Calculated properties

Ag2SrCaMg2Si2N6 (C2) was studied in DD-r²SCANH, where its calculated band gap Eg equals 2.81 eV. Within HSE06, CeNF (R-3m, No. 166) is found to have a calculated band gap Eg of 2.20 eV. MoNi₃ (Pm-3n, No. 223) was studied in PBEsol+DMFT, where its calculated band gap Eg equals 0.00 eV. Within HSE06, ordered MgS₀.₆Te₀.₄ (Immm, No. 71) is found to have a calculated band gap Eg of 0.98 eV. Ti₂WC₂ (P4/mbm, No. 127) was studied in HSE12s, where its calculated band gap Eg equals 0.00 eV. Within HSE06, Ni₆Mn₅Fe (C2/m, No. 12) (remark: doubtful: it relaxed to a cell whose proportions differ from the given one's by over 8%) is found to have a calculated band gap Eg of 0.00 eV. Mn₅C₃ (I4/mcm, No. 140) was studied in r2SCAN, where its calculated band gap Eg equals 0.00 eV. Hf₆SnBi₂ (P-62m, No. 189) (+1.5% uniaxial strain parallel to [0001]) was studied in HISS, where its calculated band gap Eg equals 0.00 eV. In experiments on La2SbO2 (anti-ThCr2Si2 type tetragonal, I4/mmm), the band gap is 0.17 eV (film, optical absorption). Within optB88-vdW, La₂SbO₂ (I4/mmm, No. 139) is found to have a calculated band gap Eg of 0.00 eV. Within PBEsol, Rb₂MnBr₄ (I4/mmm, No. 139) (constrained to the Rb₂MnCl₄ lattice) is found to have a calculated band gap Eg of 0.00 eV. Sc₈Co₄SnSb₃ (Cm, No. 8) was studied in HSE06, where its calculated band gap Eg equals 0.00 eV. ordered Hf₀.₇₅Ti₀.₂₅P (P3m1, No. 156) was studied in BEEF-vdW, where its calculated band gap Eg equals 0.00 eV. Within HSE06, La₂Au₃Al₄Ge (P-4m2, No. 115) (-2% uniaxial strain parallel to [100]) is found to have a calculated band gap Eg of 0.00 eV. Within HSE06, CdAl₄SbAs₃Se (Pm, No. 6) ((100) in-plane biaxial strain of +0.75%) is found to have a calculated band gap Eg of 1.55 eV. Sc₃YSe₃S₃ (R3, No. 146) was studied in PBE0, where its calculated band gap Eg equals 3.11 eV. Ba₃W₂O₉ (R-3m, No. 166) was studied in DSH, where its calculated band gap Eg equals 5.03 eV. In experiments on N2 (Pa-3), the optical gap is 8.5 eV (film, 6 K, VUV absorption). N (C222₁, No. 20) (at 2 GPa) was studied in HSE06+D3, where its calculated band gap Eg equals 9.05 eV. Within r²SCAN+SOC, COTe (R3m) (+2% uniaxial strain along [11-20]) is found to have a calculated band gap Eg of 3.20 eV. Within LDA, TiCo₇ (Fm-3m, No. 225) ((001) in-plane biaxial strain of -2.25%) is found to have a calculated band gap Eg of 0.00 eV. RuCoNiCu₂Al₅ (Amm2, No. 38) (-3.6% uniaxial strain parallel to [001]) was studied in rev-vdW-DF2, where its calculated band gap Eg equals 0.00 eV. ZnCuAl₄O₈ (F-43m, No. 216) (at 4 GPa) was studied in r2SCAN, where its calculated band gap Eg equals 0.00 eV. Within HSE06+D3, C₁₀H₈I₂N₂Pt (C2/c, No. 15) is found to have a calculated band gap Eg of 2.57 eV. UPdGe (P-62m, No. 189) was studied in PBEsol, where its calculated band gap Eg equals 0.00 eV. Within WC, La₂STeH₂ (P-3m1, No. 164) (+2% uniaxial strain parallel to [1-100]) is found to have a calculated band gap Eg of 1.65 eV. Within r2SCAN, SnSiGeO₆ (P1, No. 1) ((010) in-plane biaxial strain of +0.8%) is found to have a calculated band gap Eg of 3.67 eV. Within PBEsol, Fr2AsOF5 (I4mm) (remark: doubtful: the cell isn't fully relaxed) is found to have a calculated band gap Eg of 3.07 eV. Within PBE0, Al₃GaN₃P (P1, No. 1) is found to have a calculated band gap Eg of 1.82 eV. Fe₃S₄ (R-3m, No. 166) (constrained to the Bi₃S₄ lattice) was studied in HSE06, where its calculated band gap Eg equals 0.00 eV. Mn₂Au₄Cu₃ (C2/m, No. 12) was studied in r2SCAN, where its calculated band gap Eg equals 0.00 eV. Within vdW-DF3-opt1, LaAg₂GeSb (P4/nmm, No. 129) is found to have a calculated band gap Eg of 0.00 eV. Cs₂InBiI₆ (Fm-3m, No. 225) was studied in GW (G₀W₀@r²SCAN), where its calculated band gap Eg equals 1.15 eV. Within PBEsol, NiCo₃Si₈ (Cmmm, No. 65) ((001) plane strained biaxially by -2.4%, remaining dimensions unchanged) is found to have a calculated band gap Eg of 0.00 eV.